Crystal & Space group & Case & Functional & Result & experiment \\
\hline
In2HfSiO7 & Cm & +1.6% uniaxial strain along [001] & evGW@r²SCAN & computed smallest direct gap 5.497 eV & - \\
Cs2Na2HfS4 & C222 & - & GW (G0W0@HSE06) & computed smallest direct gap 5.188 eV & - \\
Ga2SSe2 & C2/m & - & evGW@r²SCAN & computed smallest direct gap 1.585 eV & - \\
Cu2Sc2Se2TeS & P1 & - & r²SCAN0 & computed smallest direct gap 2.175 eV & - \\
C6H3F5O3Se & P-1 & - & DD-r²SCANH & computed smallest direct gap 6.691 eV & - \\
CdSiP2 & I-42d & -0.8% uniaxial strain along [110] & evGW0@PBEsol & computed smallest direct gap 1.929 eV & unstrained CdSiP2 (I-42d): smallest direct gap 2.65 eV (298 K) \\
InAl3N4 & Pm & +3% biaxial strain in the (001) plane & HSE06@PBE & computed smallest direct gap 3.152 eV & - \\
BiNbO4 & Cmc21 & +1.5% biaxial strain in the (001) plane & WC & computed smallest direct gap 2.706 eV & BiNbO4 (P-1): optical gap 3.36 eV (at an unstated temperature, by diffuse reflectance, on a polycrystal) \\
CuAgCdGeSe2Te2 & P1 & -1% uniaxial strain along [010] & HSE & computed smallest direct gap 0.702 eV & - \\
brookite (TiO2) & - & +6.75% shear strain between [010] and [001] & B3LYP & computed smallest direct gap 4.326 eV & unstrained TiO2 (brookite, Pbca): band gap 3.0 eV \\
Al2Se5 & C2/m & at 4.5 GPa & HSE06+D3 & computed smallest direct gap 2.342 eV & - \\
HgI & I4/mmm & - & r²SCAN & computed smallest direct gap 2.288 eV & - \\
C3H5AuClN & P21/m & at 0.5 GPa & HSE06+D3(BJ) & computed smallest direct gap 4.766 eV & - \\
Al6S2OSe6 & Imm2 & - & HSE & computed smallest direct gap 3.903 eV & - \\
BaCaAg2As2 & P-3m1 & -0.75% uniaxial strain along [11-20] & HSE & computed smallest direct gap 0.516 eV; energy relative to the unstrained cell 0.806 meV/atom; uniaxial stress, positive in tension -0.747 GPa & - \\
Bi2WO6 & C2/m & -3% uniaxial strain along [010] & optB88-vdW & computed smallest direct gap 2.316 eV & - \\